trigonal CuNiSb2 (space group P-3m1), aluminum substitutional on nickel (Al_Ni), x_Al = 11.1% | DFT-r2SCAN | cell parameter a: 4.096 Å | lattice parameter c: 5.124 Å | average nearest-neighbor distance at the 8-coordinate dopant site: 2.714 Å | per-atom volume change ΔV/V0: 1.937 %
trigonal HfWS2Te2 (space group P3m1) | rVV10 | cell parameter a: 3.538 Å | lattice parameter c: 13.39 Å
NbMo5 (space group Cmmm) | DFT-PBEsol | cell parameter a: 3.146 Å | cell length b: 4.466 Å | lattice parameter c: 13.33 Å | volumetric mass density: 10.15 g/cm3 | mean nearest-neighbour distance: 2.697 Å | shortest interatomic distance: 2.687 Å
hexagonal VNbN2 (space group P-6m2) | DFT-r2SCAN | cell parameter a: 2.857 Å | lattice parameter c: 5.519 Å
rhombohedral SnMg2GeO6 (space group R3), bismuth substitutional on tin (Bi_Sn), 1 out of 4 | DFT-PBE | cell parameter a: 5.223 Å | lattice parameter c: 14.02 Å | average nearest-neighbor distance at the 6-coordinate dopant site: 2.244 Å | per-atom volume change ΔV/V0: 1.455 %
half-Heusler ScNiSb (space group F-43m), Au substituting for Ni, 1 in 8 | DFT-PBE | cell parameter a: 6.172 Å | average nearest-neighbor distance at the 8-coordinate dopant site: 2.779 Å | per-atom volume change ΔV/V0: 2.609 %
monoclinic AlIn2PAs2 (space group Cm) | DFT-PBE | cell parameter a: 13.92 Å | cell length b: 4.209 Å | lattice parameter c: 5.957 Å | volumetric mass density: 4.598 g/cm3 | mean nearest-neighbour distance: 2.486 Å | β (conventional cell): 115.2 deg
rhombohedral Al8Zr2CaSr (space group R3m), titanium substitutional on zirconium (Ti_Zr) (next to 12 Al, 1 Ca and 3 Zr), 1 out of 8 | DFT-PBEsol | cell parameter a: 5.430 Å | lattice parameter c: 27.12 Å | average nearest-neighbor distance at the 16-coordinate dopant site: 3.163 Å | per-atom volume change ΔV/V0: -0.487 %
cubic Ru2TaSc (space group Fm-3m) | DFT-PBEsol | cell parameter a: 6.288 Å | volumetric mass density: 11.44 g/cm3 | mean nearest-neighbour distance: 2.723 Å | shortest interatomic distance: 2.723 Å
monoclinic Li6F5Cl (space group P2/m), sulfur substitutional on fluorine (S_F) (site 2 of 3), 1 out of 10 | DFT-PBE | cell parameter a: 5.222 Å | cell length b: 3.138 Å | average nearest-neighbor distance at the 2-coordinate dopant site: 2.453 Å | per-atom volume change ΔV/V0: 5.114 %
rhombohedral SnSi3 (space group R3) | DFT-PBE | cell parameter a: 7.017 Å | lattice parameter c: 20.05 Å
TiHf3Se8, antimony substitutional on selenium (Sb_Se) (site 1 of 4) in a sheet, 1 out of 24 | DFT-PBEsol | cell parameter a: 3.642 Å | cell length b: 12.64 Å | z_max − z_min of the atomic positions: 3.500 Å | average nearest-neighbor distance at the 3-coordinate dopant site: 2.884 Å | relative change in area per atom: -0.482 %
monoclinic AlGa3In2As6 (space group Cm) | DFT-PBEsol | cell parameter a: 15.24 Å | cell length b: 4.091 Å | lattice parameter c: 9.785 Å | volumetric mass density: 5.182 g/cm3 | mean nearest-neighbour distance: 2.479 Å | β (conventional cell): 105.9 deg
rhombohedral cesium germanium tribromide (space group R3m), aluminum substitutional on germanium (Al_Ge), 1 out of 7 | DFT-PBEsol | cell parameter a: 7.741 Å | lattice parameter c: 9.465 Å | average nearest-neighbor distance at the 6-coordinate dopant site: 2.596 Å | per-atom volume change ΔV/V0: -1.881 %
TiTaSi4 (space group F222), Ga substituting for Si (14-fold site), 1 in 24 | DFT-r2SCAN | cell parameter a: 4.808 Å | cell length b: 8.296 Å | lattice parameter c: 8.589 Å | average nearest-neighbor distance at the 14-coordinate dopant site: 2.845 Å | per-atom volume change ΔV/V0: 0.518 %
cubic Co2Ta (space group Fd-3m), platinum substitutional on cobalt (Pt_Co), 1 out of 16 | DFT-PBEsol | cell parameter a: 6.685 Å | average nearest-neighbor distance at the 6-coordinate dopant site: 2.444 Å | per-atom volume change ΔV/V0: 2.103 %
güggenite (Cu2MgO3) | DFT-PBE | cell parameter a: 4.071 Å | cell length b: 9.492 Å | lattice parameter c: 3.241 Å | volumetric mass density: 5.287 g/cm3 | mean nearest-neighbour distance: 1.945 Å | shortest interatomic distance: 1.908 Å; vs measured: a = 4, b = 9.35, c = 3.19 Å (diffraction, on the paper's own axes)
Ga3AlAs3Sb (space group P3m1), Si substituting for Ga (site 3 of 3), 1 in 12 | DFT-PBE | cell parameter a: 4.158 Å | lattice parameter c: 13.55 Å | average nearest-neighbor distance at the 4-coordinate dopant site: 2.463 Å | per-atom volume change ΔV/V0: -0.097 %
stolzite (PWO) | DFT-PBEsol | cell parameter a: 5.457 Å | lattice parameter c: 11.94 Å; vs measured: a = 5.462, c = 12.048 Å (PbWO4-I, scheelite type)
Fe2P-type Pt2Ge | DFT-PBE | cell parameter a: 6.825 Å | lattice parameter c: 3.529 Å | volumetric mass density: 16.20 g/cm3 | mean nearest-neighbour distance: 2.514 Å | shortest interatomic distance: 2.462 Å; vs measured: a = 6.68, c = 3.53 Å (Fe2P type)
rhombohedral Pb4S3Se (space group R-3m) | DFT-PBEsol | cell parameter a: 4.203 Å | lattice parameter c: 41.17 Å
rutile-type ruthenium(IV) oxide | DFT-PBE | cell parameter a: 4.524 Å | lattice parameter c: 3.122 Å | volumetric mass density: 6.918 g/cm3 | mean nearest-neighbour distance: 1.955 Å | mean bond length at the Ru site for 6-fold coordination: 1.982 Å; vs measured: a = 4.51, c = 3.11 Å (tetragonal), density = 7.05 g/cm³ (tetragonal, 298 K)
trigonal ZnCdO2 (space group P3m1) | DFT-PBEsol | cell parameter a: 3.369 Å | lattice parameter c: 5.615 Å
tetragonal YVO4 (yttrium orthovanadate) (space group I4_1/amd), titanium substitutional on vanadium (Ti_V), 1 out of 6 | DFT-PBEsol | cell parameter a: 7.111 Å | lattice parameter c: 6.279 Å | average nearest-neighbor distance at the 4-coordinate dopant site: 1.802 Å | per-atom volume change ΔV/V0: 1.083 %
tetragonal SrLaGaO4 (strontium lanthanum gallate) (space group I4mm) | DFT-PBEsol | cell parameter a: 3.840 Å | lattice parameter c: 12.48 Å
orthorhombic Ir (iridium) (space group Cmcm) | DFT-PBE | cell parameter a: 2.747 Å | cell length b: 4.763 Å | lattice parameter c: 4.458 Å | volumetric mass density: 21.89 g/cm3 | mean nearest-neighbour distance: 2.735 Å | mean bond length at the Ir site for 12-fold coordination: 2.742 Å; vs measured: Ir (Fm-3m): density = 22.5 g/cm³ (given as specific gravity)
monoclinic Ti3HfN4 (space group C2/m) | DFT-PBEsol | cell parameter a: 10.03 Å | cell length b: 3.035 Å | lattice parameter c: 5.270 Å
CsCl-type YMg | DFT-r2SCAN | cell parameter a: 3.810 Å; vs measured: a = 3.79 Å (CsCl type, 298 K)
monoclinic AlNa3P2 (space group C2/c) | DFT-PBEsol | cell parameter a: 9.026 Å | cell length b: 13.20 Å | lattice parameter c: 6.008 Å
trigonal Si6CGe5 (space group P3m1), antimony substitutional on germanium (Sb_Ge) (site 1 of 5), 1 out of 15 | DFT-PBE | cell parameter a: 3.860 Å | lattice parameter c: 18.87 Å | average nearest-neighbor distance at the 4-coordinate dopant site: 2.571 Å | per-atom volume change ΔV/V0: 1.551 %
hexagonal ScLa3Ge3 (space group P-6m2), zirconium substitutional on scandium (Zr_Sc), 1 out of 4 | DFT-PBE | cell parameter a: 4.694 Å | lattice parameter c: 10.58 Å | average nearest-neighbor distance at the 3-coordinate dopant site: 2.701 Å | per-atom volume change ΔV/V0: -0.197 %
monoclinic Na2GeO3 (sodium germanate) (space group Cm), gallium substitutional on germanium (Ga_Ge), 1 out of 6 | DFT-PBEsol | cell parameter a: 6.304 Å | cell length b: 10.81 Å | lattice parameter c: 4.935 Å | average nearest-neighbor distance at the 4-coordinate dopant site: 1.846 Å | per-atom volume change ΔV/V0: 0.727 %